DFT results

WC-type TaAs (10-11) surface by DFT (r2SCAN) → surface energy γ 2.0 J/m²
Mo1 N1 Nb1 [#129], spin-orbit: if heavy by phonons alone in r²SCAN, at 300 K → r2SCAN electron-phonon resistivity at 300 K, SOC-corrected where applicable 13.66 uOhm cm, electronic mean free path ℓ at T = 300 K from r²SCAN, with any spin–orbit coupling correction included 12.5 nm
B6 C6 Li1 Mg1 Na2 [#149] by DFT (PBEsol) → bulk modulus B 138 GPa
Fe1 Nb1 O8 Ti2 [#12] by PBEsol+U, on the structure from r²SCAN+U, of the electrons alone, at long wavelengths → refractive index n 2.787, birefringence Δn 0.232
Mn3Al2Si4 [Cmcm] by DFT (r2SCAN) → net magnetic moment μ 0.0 Bohr magnetons per atom
Cd1 O2 Zn1 (130) surface [#31] by DFT (r2SCAN) → surface energy γ 1.0 J/m²
B2 La1 Rh2 [#70] by DFT (r2SCAN) → calculated Eg 0.0 eV
Cs2RbVTe3Se [Pmn21], temperature: 300 by Boltzmann equation in r²SCAN+rVV10 → directionally averaged lattice thermal conductivity κL at 300 K from the r2SCAN phonon BTE 0.20 W/m·K, lattice thermal conductivity along the least conductive direction at 300 K (BTE, r2SCAN) 0.20 W/m·K, lattice thermal conductivity anisotropy ratio κ_max/κ_min at 300 K (BTE, r2SCAN) 1.05, mean relative phonon linewidth at 300 K (dispersion-corrected r2SCAN) 6.2 %, off-diagonal share of the phonon thermal conductivity at 300 K (r2SCAN including dispersion interactions) 54 %
Al1 H2 K1 Mg3 O12 Si3 [#1] by DFT (r2SCAN) → enthalpy of formation -2.8 eV/atom; vs measured: Al1 H2 K1 Mg3 O12 Si3 (phlogopite (ordered)): formation enthalpy = -6246 kJ/mol (298 K)
Cu2 O3 (310) surface [#43] by DFT (r2SCAN) → surface energy γ 1.0 J/m²
Ge1 Mn1 O4 [#13] by hybrid DFT (HSE06) → calculated Eg 3.0 eV
Co1 Fe1 P2 [#14] by DFT (r2SCAN) → bulk modulus B 214 GPa
Ca2 La2 Li12 Te3 (0001) surface [#166] by DFT (r2SCAN) → surface energy γ 0.5 J/m²
Ca3 F2 Nb2 O8 Ta2 [#11] by DFT (r2SCAN) → net magnetic moment μ 0.0 Bohr magnetons per atom
C1 Nb2 [#164] by DFT (PBEsol) → bulk modulus B 232 GPa
La2O2Se [I4/mmm] by DFT (r2SCAN) → mean atomic volume 21 A^3/atom; vs measured: La2O2Se (P-3m1): volume = 20.44 Å³/atom (diffraction)
Ga2 Mg1 P4 Si1 [#121] by DFT (r2SCAN) → net magnetic moment μ 0.0 Bohr magnetons per atom
La3Al5O12 [Ia-3d] by DFT (r2SCAN) → enthalpy of formation -3.5 eV/atom
ScBr3 [R-3c] by MPB, on r²SCAN with the gap of HSE06 → minimum pitch between two waveguides at 450 nm 634 nm
Ba3InP3 [Pnma] by DFT (r2SCAN) → calculated Eg 0.9 eV
H1 O1 Tl1 [#160] by HSE06 with spin-orbit coupling → HSE06 spin-splitting energy ΔE at the VBM 28 meV, valley splitting energy at the top of the valence band with the HSE06 hybrid functional 28 meV
In1 Ir2 S4 [#227] by r²SCAN+rVV10 → mean atomic volume 20 A^3/atom
Be2 C3 Si2 [#137] by DFT (r2SCAN) → bulk modulus B 209 GPa
SrZn2Al2Ge2 [P-3m1] by DFT (r2SCAN) → enthalpy of formation -0.3 eV/atom
Al1 Cu1 Mg2 S4 (110) surface [#31] by DFT (r2SCAN) → surface energy γ 0.5 J/m²
Bi1 Sc5 Te10 Tl2 (10-1) surface [#12] by DFT (r2SCAN) → surface energy γ 0.4 J/m²
O9 Sn2 Ta2 [#15], temperature: 300, grain: 20 by Boltzmann equation in PET-MAD, on a structure that the potential relaxed and DFT didn't → mean LTC in 20 nm grains at 300 K from Boltzmann transport calculations using a machine-learned force field 3.63 W/m·K
Gd1 Na1 O6 Ti2 [#63] by DFT (r2SCAN) → lowest Γ-point optical vibrational wavenumber -125 cm-1
Mg5 Sb1 Si1 [#123] by r²SCAN, from the optical spectrum → plasma frequency of the Drude term 5.95 eV
C3 Mo2 Sc2 [#12] by DFT (r2SCAN) → shear modulus μ 118 GPa, E-modulus 286 GPa
Cu4 Ge4 Mg2 Pm1 [#139] by DFT (r2SCAN) → density 6.63 g/cm^3, energy above the lowest-energy combination of other phases 7 meV per atom, density of states at the Fermi level 0.26 per eV per atom
In1 Li3 P2 [#137] by hybrid DFT (HSE06) → enthalpy of formation -0.7 eV/atom